Calculated properties

Task: estimate the PBE result for a neutral native lithium interstitial in Li2TaNbO6 (R3, #146) (40-atom supercell, referenced to the pure elements).
Answer: formation energy -0.36 eV

Task: estimate the PBEsol+D3(BJ)-ATM result for a 2D sheet of WSSe (R3m, #160) (2-layer) (remark: doubtful).
Answer: electron affinity 3.33 eV

Task: estimate the PET-OMat-S (machine-learned potential) result for CoNb3S6 (P6_322, #182).
Answer: volume 17.1 Å³/atom

Task: estimate the PBE+D3(BJ) result for a neutral Si vacancy in SiGe2N4 (P21/m) (28-atom cell).
Answer: net spin moment of the cell 4 μB and largest spin moment on one atom 0.350 μB

Task: estimate the r²SCAN+rVV10 result for ordered AlAs0.5Sb0.5 (11-20) (R3m, #160) (film 8.4 angstroms in thickness) (remark: doubtful: it includes the strain energy of another functional's geometry).
Answer: surface energy 0.77 J/m2

Q: What does r²SCAN+SOC give for TaW3GeSi7 (Cm, #8)?
A: The density of states within about 0.4 eV of the Fermi level is 0.197 states/eV per atom.

Q: What does r²SCAN give for Sc2AlGaO6 (Cm, #8)?
A: The energy of mixing from ScAlO3 and ScGaO3 in the C2/m structure is 5.352 meV/atom.

Task: estimate the PBEsol result for Ta2O5 (010) (Cmmm, #65) (film 6.5 angstroms in thickness).
Answer: mean distance to the nearest neighbour 1.926 Å, distance between the film's outermost nuclei 4.518 Å and shortest distance between two atoms 1.879 Å

Q: What does PBE+D3(BJ) give for a neutral vacancy on the tungsten sublattice (site 3 of 3) in ordered WS1.5Te0.5 (Imm2, #44) (24-atom simulation cell)?
A: The mean outward shift of the defect site's first shell of neighbours is 0.020 Å and the largest shift of a host atom is 0.116 Å.

Task: estimate the PBE result for a 2D sheet of HfSnS2Se2 (remark: doubtful).
Answer: density of states within about 0.4 eV of the Fermi level 0.136 states/eV per atom

Task: estimate the PBE result for ordered CdS0.5Se0.5 (11-20) (R3m, #160) (film 6.4 angstroms in thickness).
Answer: electron affinity 4.18 eV

Task: estimate the LDA result for hexagonal-diamond Ge (10-10) (P6_3/mmc, #194) (H-terminated 10.4 Å slab) (remark: doubtful: it includes the strain energy of another functional's geometry).
Answer: surface energy relative to the bulk and H2 molecules 0.284 J/m²

Q: What does PBEsol give for Fe2P-type Pt2Ge (10-10) (film 11.8 angstroms in thickness)?
A: The density of states within about 0.2 eV of the Fermi level is 0.323 states/eV per atom.

Task: estimate the PBEsol result for MnFeGaBi (Pmn2_1, #31).
Answer: net magnetic moment 1.18 μB/atom

Q: What does PET-OMat-S (machine-learned potential) give for GeCrTe3 (R-3, #148) (remark: doubtful: it includes the strain energy of another functional's geometry)?
A: The formation energy is -0.15 eV/atom.

In the lab, GaAlO3 (alloy, R-3c) shows a band gap of 6.45 eV (film, XPS energy-loss onset).
Task: estimate the HSE06@PBE result for GaAlO3 (R32, #155).
Answer: theoretical band gap 5.91 eV

Task: estimate the r²SCAN result for a (110) film of FeRh (about 8 Å thick).
Answer: net magnetic moment 2.17 μB/atom

In the lab, CrSi2 (P6222) shows a work function of 3.78 eV.
Q: What does r²SCAN give for hexagonal CrSi2 (0001) (film 10.6 angstroms in thickness) (remark: doubtful)?
A: The work function is 4.23 eV.

Q: What does PBEsol give for Re substituting for Mo in MoFe2B4 (Immm) (1 in 5)?
A: The density of states within about 0.4 eV of the Fermi level is 0.528 states/eV per atom, the spin polarisation near the Fermi level is -44.88 %, the net spin moment of the cell is 5.744 μB and the largest spin moment on one atom is 0.593 μB.

Q: What does AM05 give for Mg2Zn2SSeTe2 (Pm, #6)?
A: The volume is 27.1 Å³/atom.

Task: estimate the PBEsol result for the (010) surface of InGaAlP3 (Cm) (5.9 Å film).
Answer: ionization energy 5.46 eV

Q: What does PBE give for Ba2LaNbO6 (010) (C2/m, #12) (film 9.2 angstroms in thickness)?
A: The electron affinity is 2.93 eV.

Task: estimate the PBE result for a neutral Nb vacancy in NbW2Mo2 (I4mm) (25-atom cell).
Answer: density of states within about 0.4 eV of the Fermi level 0.628 states/eV per atom

Task: estimate the PET-MAD-S 1.6 (machine-learned potential) result for eta-AuSn4 (001) (Ccce, #68) (film 10.0 angstroms in thickness).
Answer: surface energy 0.44 J/m2